Computed values

Task: estimate the SevenNet-0 (machine-learned potential) result for Al₃Cu₂Ni (No. 123) (remark: doubtful: it relaxed to a cell whose proportions differ from the given one's by over 8%).
Answer: C44 23.51 GPa, Hill-averaged Poisson ratio 0.405, longitudinal acoustic velocity (polycrystalline average) 5.294 km s⁻¹, S-wave velocity of the polycrystalline material 2.118 km s⁻¹ and Debye temperature from elastic wave velocities 303.6 K

Task: estimate the HSE06 result for Sn4GeTe5 (I4) (+3% biaxial strain in the (001) plane).
Answer: calculated energy band gap 0.87 eV

Task: estimate the HSE06 result for Ga₃BP₄ (No. 38).
Answer: formation enthalpy -0.32 eV atom⁻¹

Task: estimate the EAM (force field) result for Co (P4132) (-1.2% biaxial strain in the (001) plane).
Answer: volume per atom 11.4 Å³/atom
Measurements on unstrained Co (Fm-3m) find a volume of 11.17 Å³/atom (diffraction).

Q: What does HSE06 give for chromium thiochloride (No. 156) (at 2 GPa)?
A: The magnetization M is 1.00 Bohr magnetons per atom.

Q: What does SevenNet-0 (machine-learned potential) give for IrLi₂AgH₆ (No. 164) (remark: without LO-TO splitting)?
A: The highest optical phonon frequency at Γ is 2114 cm^-1.

Task: estimate the r2SCAN result for Hf₂ZrS (No. 63).
Answer: crystal density 10.49 g/cc, avg. NN distance r_NN 2.680 angstrom, a 3.585 angstrom, b-axis lattice constant 10.11 angstrom, lattice parameter c 8.392 angstrom and average distance from the Hf site to its 3 nearest neighbors 2.703 angstrom

Task: estimate the HSE06 result for TlSbP₂S₆ (No. 4).
Answer: formation enthalpy -0.35 eV atom⁻¹

Task: estimate the r²SCANh result for WV₂O₈ (No. 1) (P1 order with 75% unlike pairs).
Answer: calculated energy band gap 2.41 eV

Task: estimate the N12-SX result for In2AlGaS4 (C2).
Answer: calculated direct band gap 1.400 eV

Q: What does HSE06 give for thallium antimony ditelluride (No. 166)?
A: The calculated direct band gap is 0.418 eV.

Q: What does r2SCAN give for Rh₂V (No. 139)?
A: The crystal density is 10.49 g/cc, the avg. NN distance r_NN is 2.595 angstrom, the a is 2.709 angstrom, the lattice parameter c is 11.07 angstrom and the average distance from the V site to its 12 nearest neighbors is 2.633 angstrom.

Task: estimate the vdW-DF2 result for PtHf₃S₈ (No. 164).
Answer: volume per atom 23.6 Å³/atom

Task: estimate the PET-MAD-S 1.6+D3(BJ) (machine-learned potential) result for ZnAg₂SiSeTe₃ (No. 8).
Answer: bulk elastic modulus 50 GPa

Q: What does PBEsol give for Sr3SiO (Imma) (-0.5% biaxial strain in the (100) plane) (remark: doubtful: the gap is so narrow that the bands may be crossed or inverted)?
A: The calculated direct band gap is 0.048 eV.
In experiments on unstrained Sr3SiO (Pnma), the band gap is 0.84 eV (powder, diffuse reflectance).

Q: What does optB88-vdW give for Al₂Zn₅Ca₂ (No. 123) (on the lattice of Ca2Ag5Al2) (remark: doubtful)?
A: The DOS near E_F (about ±0.2 eV) is 0.431 states/eV per atom.

Task: estimate the r2SCAN result for ThSF₂ (No. 59).
Answer: calculated energy band gap 3.06 eV

Q: What does r²SCAN+rVV10 give for C16Co3CrNO14 (P21/m) (at 6 GPa)?
A: The a is 8.018 angstrom, the b-axis lattice constant is 9.610 angstrom, the lattice parameter c is 10.81 angstrom, the crystal density is 2.628 g/cc, the avg. NN distance r_NN is 1.219 angstrom and the shortest center-to-vertex distance in the Co coordination polyhedron is 1.733 angstrom.

Task: estimate the mBJ result for Ta₂Mg₂O₇ (No. 12).
Answer: median energy of optical transitions 10.38 eV

Q: What does PET-MAD-S 1.6 (machine-learned potential) give for Cd2Hg2ZnSe5 (I-4m2)?
A: The formation enthalpy is -0.57 eV atom⁻¹.

Task: estimate the TM result for FeTa₂Si₂ (No. 127).
Answer: formation enthalpy -0.59 eV atom⁻¹

Task: estimate the r2SCAN result for ordered Ga₀.₅Al₀.₅P (No. 160).
Answer: volume per atom 20.4 Å³/atom

Task: estimate the r2SCAN result for TiLi₂Ag₂S₄ (No. 121) (+2% uniaxial strain along [001]).
Answer: calculated energy band gap 2.11 eV

Task: estimate the r2SCAN result for Ga₆Sr₄O₁₂S (No. 217) (+2.25% biaxial strain in the (001) plane, other dimensions held).
Answer: avg. NN distance r_NN 2.015 angstrom, shortest center-to-vertex distance in the O coordination polyhedron 1.855 angstrom and distance from O to its farthest first-shell neighbor 1.859 angstrom